Simulation summary

Task: estimate the rSCAN result for a 2D sheet of MgPbO2 (under an in-plane biaxial strain of -3%) (remark: doubtful).
Answer: ionization energy 4.11 eV

Q: What does rev-vdW-DF2 give for WSSe (space group Cm)?
A: The computed Eg is 0.87 eV.
Experiment gives WSSe (P3m1) an optical gap of 1.84 eV (film, 1 layer, photoluminescence band centre).

Task: estimate the WC result for CsCl-type CsAu.
Answer: computed Eg 1.04 eV
Experimentally, CsAu (Pm-3m) has an optical gap of 2.6 eV (optical absorption).

Q: What does DFT (PBEsol) give for tetragonal ordered Hf0.75Zr0.25O2 (space group P-42m)?
A: The configurational energy (Amm2 ordering taken as zero) is 0.070 meV/atom.

Task: estimate the RPBE result for trigonal Ga2NP (space group P3m1) (in the Al2NP lattice).
Answer: density of states within about 0.2 eV of the Fermi energy 0.074 states/eV per atom

Q: What does WC give for Cu4O3 (space group I41/amd) (-1.5% biaxial strain in the (001) plane)?
A: The magnetic moment per atom is 0.00 μB/atom.

Task: estimate the PBE+D3(BJ) result for hexagonal NbSTe (space group P-6m2) (ordered P-6m2 structure with 30% unlike-atom pairs).
Answer: lattice parameter a 3.389 Å, c lattice constant 12.87 Å, density 6.553 g/cm³ and mean nearest-neighbor separation 2.633 Å

Task: estimate the DFT (PBE) result for HfZrGeO6 (space group P3m1).
Answer: compression modulus 224 GPa

Task: estimate the HSE06@PBE result for wurtzite CdSe.
Answer: computed Eg 1.44 eV
In experiments on it, the band gap is 1.73 eV (wurtzite, at Γ).

Task: estimate the DFT (PBE) result for Ca2Hg3Si (space group R-3m).
Answer: computed Eg 0.00 eV

Q: What does EAM (force field) give for cubic Ti3Fe5 (space group Im-3m) ((001) biaxial strain, ε = -2%)?
A: The volume per atom is 13.2 Å^3/atom.

Task: estimate the HSE06 hybrid DFT result for monoclinic HfSn2SiO8 (space group C2/m).
Answer: computed direct gap Eg,dir 4.268 eV

Q: What does DFT (PBEsol) give for monoclinic TiSiN2O (space group Cc) ((010) biaxial strain, ε = -1.2%)?
A: The energy relative to the unstrained structure is 2.315 meV/atom and the average in-plane normal stress (+ tensile, − compressive) is -1.876 GPa.

Q: What does DFT (PBE) give for orthorhombic ordered In0.5Ga0.5P (space group Pmn21)?
A: The computed Eg is 0.81 eV.
In the lab, In0.5Ga0.5P (alloy, F-43m) shows a band gap of 1.9 eV (298 K, direct, random alloy (disordered Ga/In)).

Q: What does DFT-LDA give for tetragonal WSO6 (space group P4mm)?
A: The CBM effective mass is 1.78 m_e.

Task: estimate the PBE+D3(BJ) result for monoclinic W3S5Se (space group Cm) ((001) biaxial strain, ε = +2%).
Answer: volume per atom 18.4 Å^3/atom